Calculated properties

- cubic perovskite SrNbO<sub>3</sub> [Pm-3m]: PBEsol volume 13 Å³/atom; vs lab value: SrNbO3 (Pnma): volume = 13.07 Å³/atom (diffraction)
- Hf2Co2Au [P4/mbm]: PBEsol volume 15 Å³/atom
- tetragonal bismuth oxyiodide [P4/nmm]: MACE-MPA-0+D3(BJ) (machine-learned potential) volume 24 Å³/atom; vs lab value: volume = 24.16 Å³/atom (diffraction)
- Li2CaMgCl6 [R3]: vdW-DF volume 23 Å³/atom
- TiPd<sub>2</sub>Ag<sub>4</sub> [C2/m]: PBEsol volume 16 Å³/atom
- manganese selenide [P6<sub>3</sub>/mmc], spins parallel: mBEEF (remark: doubtful: it relaxed to a cell whose proportions differ from the given one's by over 8%) volume 21 Å³/atom; vs lab value: MnSe (P63mc): volume = 24.70 Å³/atom (diffraction)
- FeMnPtPd<sub>2</sub>Ni<sub>3</sub> [Pm]: PBEsol volume 13 Å³/atom
- Fe<sub>2</sub>Ni<sub>5</sub>Pd<sub>5</sub> [Pmmm], Pmmm order with 33% unlike pairs: r2SCAN volume 13 Å³/atom
- Rb<sub>3</sub>MnCl<sub>5</sub> [I4/mcm]: PBEsol volume 30 Å³/atom
- Ti3Al7 [C2/m], -3.6% biaxial strain in the (001) plane: r2SCAN volume 15 Å³/atom
- Fe2Pt3Ni7 [C2/m]: r2SCAN+rVV10 volume 12 Å³/atom
- Co2Ag2CuRh [C2/m]: PET-OMat-S (machine-learned potential) volume 14 Å³/atom